Calculated properties

We ran r2SCAN+SOC on KCdSb [P4/nmm] (+1.5% uniaxial strain along [110]) and found that its volume is 32 Å³ per atom.

We ran PBE0 on Mg<sub>2</sub>ScNbO<sub>6</sub> [P4/mmm] and found that its calculated band gap is 3.1 eV.

When PbSrRu<sub>2</sub>O<sub>6</sub> [Amm2] is calculated with DFT-LDA, the volume is 12 Å³ per atom.

When Nb5C2N3 [R-3m] is calculated with GGA-PBE, the density of states within about 0.2 eV of the Fermi level is 0.428 states/eV per atom.

When BiVO<sub>4</sub> [Cmmm] is calculated with PET-MAD-S 1.6 (machine-learned potential) (remark: without LO-TO splitting), the highest zone-center phonon frequency is 657 cm⁻¹. Experiment gives BiVO4 (C2/c) a highest zone-centre phonon of 831 cm⁻¹ (295 K, Raman scattering).

We ran WC on half-Heusler TaFeSb (+1% biaxial strain in the (001) plane) (remark: doubtful) and found that its mean electron effective mass is 0.34 electron masses.

When VNbSi2 [Pmmm] is calculated with revPBE, the density of states within about 0.2 eV of the Fermi level is 0.642 states/eV per atom and the mean Fermi velocity is 4.940 10⁵ m/s.

When TiRuO<sub>3</sub> [Cc] is calculated with GW (G0W0 from PBE), the calculated smallest direct gap is 1.404 eV.

We ran PET-OMat-S (machine-learned potential) on Co<sub>3</sub>Cu<sub>3</sub>Sn<sub>2</sub> [R3m] and found that its formation energy is 0.1 eV per atom.

When LiAgF<sub>2</sub> [I4<sub>1</sub>/amd] is calculated with PET-MAD-S 1.6 (machine-learned potential), the volume is 12 Å³ per atom.

When MgZnSc<sub>4</sub>O<sub>8</sub> [F-43m] is calculated with SevenNet-0 (machine-learned potential) (remark: without LO-TO splitting), the highest zone-center phonon frequency is 596 cm⁻¹.

We ran GGA-PBEsol on thortveitite (Sc<sub>2</sub>Si<sub>2</sub>O<sub>7</sub>) and found that its calculated smallest direct gap is 4.451 eV.

We ran GGA-PBE on wurtzite InAs [P63mc] and found that its volume is 30 Å³ per atom. When InAs (F-43m) is measured, the volume is 27.79 Å³/atom (diffraction).

When Cs2PbCdBr6 [Pmm2] (+2.4% uniaxial strain along [010], other dimensions held) is calculated with DFT-LDA, the mean distance to the nearest neighbour is 2.962 Å, the shortest distance from Pb to its first shell of neighbours is 2.805 Å and the longest distance from Pb to its first shell of neighbours is 2.986 Å.

We ran PBE+D3(BJ) on PtS<sub>2</sub> [P-3m1] (remark: without LO-TO splitting) and found that its highest zone-center phonon frequency is 332 cm⁻¹. As measured, PtS2 (P-3m1) has a highest zone-centre phonon of 343 cm⁻¹ (film, Raman).

When TiTaSi<sub>2</sub> [R-3m] is calculated with GGA-PBEsol, the lowest optical phonon at the zone centre (negative if imaginary) is 168.4 cm⁻¹.

When K2Na2Mn3O6 [P-1] is calculated with PBE+U, the volume is 17 Å³ per atom.

When NaAg<sub>2</sub> [Fd-3m] (at 2.5 GPa) is calculated with GGA-PBEsol, the volume is 19 Å³ per atom. As measured, NaAg2 (Fd-3m) at ambient pressure has a volume of 20.72 Å³/atom (diffraction).

We ran PET-OMAD-S (machine-learned potential) on BaSrMoWO8 [I-4] and found that its lowest optical phonon at the zone centre (negative if imaginary) is 68.54 cm⁻¹.

When WTiO<sub>4</sub> [Cmmm] (+4.5% uniaxial strain along [100]) is calculated with GGA-PBEsol, the density of states within about 0.2 eV of the Fermi level is 0.638 states/eV per atom.

When SrGeMoO<sub>6</sub> [P312] (-0.75% biaxial strain in the (11-20) plane) is calculated with HSE06@PBE, the calculated smallest direct gap is 3.756 eV.

When Ti<sub>3</sub>V<sub>2</sub>N<sub>5</sub> [R-3m] (+3% uniaxial strain along [0001]) is calculated with r2SCAN meta-GGA, the lattice constant a is 2.942 Å, the lattice constant c is 37.21 Å, the density is 5.635 g/cm³, the mean distance to the nearest neighbour is 2.099 Å, the shortest distance from N to its first shell of neighbours is 2.092 Å and the longest distance from N to its first shell of neighbours is 2.123 Å.

When beta-NaS is calculated with GGA-PBEsol, the hole mass (harmonic mean over directions) is 0.905 m_e.

When PdAgCuBi [P3m1] is calculated with PET-OMAD-S (machine-learned potential), the elastic constant C44 is 27.49 GPa, the Poisson's ratio (Hill average) is 0.426, the longitudinal speed of sound in a polycrystal is 3.198 km/s, the transverse speed of sound in a polycrystal is 1.147 km/s and the elastic Debye temperature is 146.9 K.